First-principles data

## CaF2-type nickel disilicide, uniaxial [001] strain of +3%
DFT (r2SCAN) results
lowest Γ-point phonon frequency excluding acoustic modes (imaginary reported as negative): 301.4 cm⁻¹

## MgCd2S2Se [P3m1], -2.4% biaxial strain in the (11-20) plane
MACE-MPA-0 (machine-learned potential) results
lowest Γ-point phonon frequency excluding acoustic modes (imaginary reported as negative): 27.37 cm⁻¹

## L12 Fe3Ga [Pm-3m]
DFT-PBE results
lowest Γ-point phonon frequency excluding acoustic modes (imaginary reported as negative): 185.2 cm⁻¹

## K4CdAs2 [#166]
DFT-PBEsol results
lowest Γ-point phonon frequency excluding acoustic modes (imaginary reported as negative): 37.29 cm⁻¹

## B4 magnesium sulfide
vdW-DF-cx results
lowest Γ-point phonon frequency excluding acoustic modes (imaginary reported as negative): 84.48 cm⁻¹

## Al3NP2 [#119]
DFT-PBE results
lowest Γ-point phonon frequency excluding acoustic modes (imaginary reported as negative): 128.5 cm⁻¹

## Cr2SO9 [Cmmm]
SevenNet-0 (machine-learned potential) results
lowest Γ-point phonon frequency excluding acoustic modes (imaginary reported as negative): -616.0 cm⁻¹

## rutile GeO2 [P42/mnm], +1% biaxial strain in the (001) plane, other dimensions held
DFT-PBEsol results
lowest Γ-point phonon frequency excluding acoustic modes (imaginary reported as negative): 156.9 cm⁻¹
average high-frequency dielectric constant: 4.497
zero-frequency electronic refractive index (directional average): 2.121
experiment: unstrained GeO2 (P42/mnm): electronic permittivity 4.1 (in the basal plane); unstrained GeO2 (crystalline, 6-coordinated Ge, P42/mnm): refractive index 2.016 (at 589 nm, mean over crystal directions if anisotropic)

## InGaPAs [#156], (0001) plane strained biaxially by +1.2%
PET-OMAD-S (machine-learned potential) results
lowest Γ-point phonon frequency excluding acoustic modes (imaginary reported as negative): 50.34 cm⁻¹

## Hf2SnSiO8 [I-4m2]
DFT (r2SCAN) results
lowest Γ-point phonon frequency excluding acoustic modes (imaginary reported as negative): 45.47 cm⁻¹
average high-frequency dielectric constant: 4.005
zero-frequency electronic refractive index (directional average): 2.001
n_e − n_o: 0.106

## CuAu-ordered GaP0.5As0.5, uniaxial [001] strain of +0.5%
DFT-PBEsol results
lowest Γ-point phonon frequency excluding acoustic modes (imaginary reported as negative): 85.35 cm⁻¹

## 6H-Ba4Ta2O9 [#176], (0001) plane strained biaxially by -1.2%
PET-OMAD-S (machine-learned potential) results
lowest Γ-point phonon frequency excluding acoustic modes (imaginary reported as negative): 32.95 cm⁻¹

## HfSSe, sheet, uniaxial strain ε_xx = +1.6%, x ∥ shortest lattice vector
DFT-PBE results
lowest Γ-point phonon frequency excluding acoustic modes (imaginary reported as negative): 99.73 cm⁻¹

## cubic RbCdF3 [Pm-3m]
BLYP results
lowest Γ-point phonon frequency excluding acoustic modes (imaginary reported as negative): 14.41 cm⁻¹

## ordered Hf0.5Zr0.5O2 [#65], (001) plane strained biaxially by -1.5%
DFT-PBEsol results
lowest Γ-point phonon frequency excluding acoustic modes (imaginary reported as negative): 85.45 cm⁻¹
average high-frequency dielectric constant: 4.960
zero-frequency electronic refractive index (directional average): 2.227

## FeIr2Ni [P-6m2]
SevenNet-l3i5 (machine-learned potential) results
lowest Γ-point phonon frequency excluding acoustic modes (imaginary reported as negative): 51.41 cm⁻¹

## 4H-silicon carbide, initial structure: P63mc, variant 1
PBE+D3(BJ) results
lowest Γ-point phonon frequency excluding acoustic modes (imaginary reported as negative): 190.5 cm⁻¹
average high-frequency dielectric constant: 7.068
experiment: electronic permittivity 6.78 (4-layer polytype, along c, fit to measured refractive indices)

## NiAs-type scandium monotelluride
PET-OMat-S (machine-learned potential) results
lowest Γ-point phonon frequency excluding acoustic modes (imaginary reported as negative): 113.9 cm⁻¹

## ordered InP0.25As0.75 [#215], uniaxial [111] strain of +1.6%
DFT (LDA) results
lowest Γ-point phonon frequency excluding acoustic modes (imaginary reported as negative): 53.33 cm⁻¹

## ordered W0.75Mo0.25O3 [#148]
DFT-PBE results
lowest Γ-point phonon frequency excluding acoustic modes (imaginary reported as negative): -326.8 cm⁻¹

## Hf2TiC2O [#139]
SevenNet-0 (machine-learned potential) results
lowest Γ-point phonon frequency excluding acoustic modes (imaginary reported as negative): 110.5 cm⁻¹

## Ag2PtF6 [#164]
DFT (r2SCAN) results
lowest Γ-point phonon frequency excluding acoustic modes (imaginary reported as negative): -101.1 cm⁻¹
average high-frequency dielectric constant: 3.658
zero-frequency electronic refractive index (directional average): 1.913
n_e − n_o: -0.043

## hcp Ag [P63/mmc]
PBE+D4 results
lowest Γ-point phonon frequency excluding acoustic modes (imaginary reported as negative): 72.33 cm⁻¹

## ZnSn3Te4 [#221]
SevenNet-0 (machine-learned potential) results
lowest Γ-point phonon frequency excluding acoustic modes (imaginary reported as negative): -85.34 cm⁻¹

## BaCaSn2O6 [#25]
rigid-ion Morse (force field) results
lowest Γ-point phonon frequency excluding acoustic modes (imaginary reported as negative): -63.43 cm⁻¹

## w-BN [P63mc], -1% biaxial strain in the (10-10) plane
DFT-PBE results
lowest Γ-point phonon frequency excluding acoustic modes (imaginary reported as negative): 471.1 cm⁻¹

## SrO2 [I4/mmm], on the lattice of SrN2
DFT (r2SCAN) results
lowest Γ-point phonon frequency excluding acoustic modes (imaginary reported as negative): -192.2 cm⁻¹

## SiGe [Ama2], +1% uniaxial strain along [010]
MACE-MPA-0 (machine-learned potential) results
lowest Γ-point phonon frequency excluding acoustic modes (imaginary reported as negative): 83.17 cm⁻¹

## Mg2CuCd [#225]
DFT-PBEsol results
lowest Γ-point phonon frequency excluding acoustic modes (imaginary reported as negative): 81.82 cm⁻¹

## Ru3IrO8 [#10]
MACE-MPA-0 (machine-learned potential) results
lowest Γ-point phonon frequency excluding acoustic modes (imaginary reported as negative): 100.5 cm⁻¹

## 2H-tungsten ditelluride [#194]
DFT (LDA) results
lowest Γ-point phonon frequency excluding acoustic modes (imaginary reported as negative): 26.23 cm⁻¹

## K5NaS3 [#189]
PET-MAD-S 1.6+D3(BJ) (machine-learned potential) results
lowest Γ-point phonon frequency excluding acoustic modes (imaginary reported as negative): -76.31 cm⁻¹